crystal & symmetry & case & experimental value & functional & remark & result \\
\hline
CsMgAgS$_2$ & Cmme & - & - & AM05 & - & G$_{VRH}$ 10.11 GPa; Young's modulus (Voigt–Reuss–Hill average) 26.23 GPa; Poisson's ratio ν$_H$ in the Hill approximation 0.297; polycrystalline longitudinal sound velocity 2.956 km/s; polycrystalline shear wave velocity 1.589 km/s \\
CoPt$_2$Pd$_2$ & I4mm & at the lattice parameters of CoPt$_2$Ni$_2$ & - & HSE06 & - & average DOS within approximately ±0.2 eV of the Fermi level 0.549 states/eV per atom; spin polarisation of the electronic states near the Fermi level -46.24 %; maximum local spin moment 2.428 μB \\
Hg$_4$ZnS$_5$ & I-4m2 & uniaxial strain ε = +0.5% along [100] & - & Hartree-Fock & - & calculated smallest direct gap 6.713 eV \\
Pb$_4$Se$_3$Te & C2/m & - & - & HSEsol & - & calculated VBM–CBM gap 0.7 eV \\
Ir$_2$RhCu & P4mm & - & - & r2SCAN & - & bulk resistivity at room temperature 7 μΩ cm \\
In2Ga2SSe3 & Pm & -3% biaxial strain in the (001) plane, other dimensions held & - & r²SCAN+D3(BJ) & without LO-TO splitting & highest optical phonon frequency at Γ 322 cm^-1 \\
SrMgAuGa & R3m & - & - & HSE06 & - & ΔE$_f$ -0.4 eV per atom \\
delafossite AgInO$_2$ & - & uniaxial strain ε = -1% along [11-20] & - & r2SCAN & - & lowest zone-center optical phonon frequency (negative if imaginary) 80.22 cm^-1 \\
CuGaC$_4$N$_4$ & P-43m & - & a = 5.729 Å (X-ray powder diffraction) & r2SCAN & - & ρ 2.009 g/cm^3; avg. NN distance r$_{NN}$ 1.311 Å; a-axis lattice constant 5.811 Å; Ga-site bond length averaged over the 4 nearest neighbours 1.952 Å \\
Ti$_4$TaCo$_3$ & P4/mmm & - & - & PET-OMat-S (machine-learned potential) & - & ΔE$_f$ -0.3 eV per atom \\
Fe$_3$Ge & Fm-3m & ε$_{biax}$ = +3% in the (110) plane & unstrained Fe3Ge (Fm-3m): saturation moment per atom = 1.323 μB (saturation magnetisation) & WC & - & total magnetic moment per atom 1.5 μB per atom \\
AgScO2 & P63/mmc & - & - & PET-OMat-S+D3(BJ) (machine-learned potential) & - & average κ$_L$ at 300 K 19.94 W/(m K); lattice thermal conductivity perpendicular to the c axis at 300 K 18.48 W/(m K); lattice thermal conductivity in the c direction at 300 K 22.86 W/(m K); mean phonon thermal conductivity κ$_{ph}$ at 300 K, excluding phonon-isotope scattering 20.03 W/(m K) \\
Sr$_2$ZnPbS$_4$ & P2/m & - & - & mBEEF & - & electron effective mass m* 0.56 m_e \\
Sc$_4$Sb$_2$AsTe & Cmmm & at the lattice parameters of Sc$_4$Bi$_2$AsTe & - & LDA & - & average DOS within approximately ±0.2 eV of the Fermi level 0.376 states/eV per atom \\
Zn$_6$SnO$_8$ & Fm-3m & - & - & r2SCAN & - & calculated smallest direct gap 1.736 eV \\
Pb$_5$Se$_4$Te & C2/m & - & - & HSE06 & - & a-axis lattice constant 14.63 Å; lattice parameter b 4.411 Å; cell length c 10.82 Å; ρ 8.089 g/cm^3; avg. NN distance r$_{NN}$ 3.083 Å; lattice angle β of the conventional cell 119.5 ° \\